| crystal | symmetry | measured | theory | result |
|---|---|---|---|---|
| CaCuAs | P4/nmm | - | DFT (r2SCAN) | V/N 19 Å³/atom |
| ordered In<sub>0.5</sub>Al<sub>0.5</sub>P<sub>0.5</sub>Sb<sub>0.5</sub> | P222<sub>1</sub> | - | DFT (LDA) | hole effective mass (harmonic mean over directions) 0.126 m0; isotropic shear modulus μ (Hill approximation) 31.36 GPa; isotropic Young's modulus in the Voigt–Reuss–Hill (VRH) scheme 80.84 GPa; Voigt-Reuss-Hill Poisson ratio ν<sub>VRH</sub> 0.289; empirically predicted hardness H<sub>V</sub> 4.735 GPa |
| MnAu<sub>2</sub> | I4/mmm | ordered moment = 3.5 μB (for Mn) | WC | average DOS within approximately ±0.2 eV of the Fermi level 0.328 states/eV per atom; spin polarization near the Fermi level -4.57 %; max. atomic spin moment m<sub>s</sub> 3.876 Bohr magnetons |
| ordered Sn<sub>0.5</sub>Si<sub>0.5</sub>SSe | C2 | - | DFT (r2SCAN) | hole effective mass (harmonic mean over directions) 0.792 m0; isotropic shear modulus μ (Hill approximation) 12.83 GPa; isotropic Young's modulus in the Voigt–Reuss–Hill (VRH) scheme 31.68 GPa; Voigt-Reuss-Hill Poisson ratio ν<sub>VRH</sub> 0.235; polycrystalline longitudinal elastic wave velocity v<sub>l</sub> 3.159 km/s |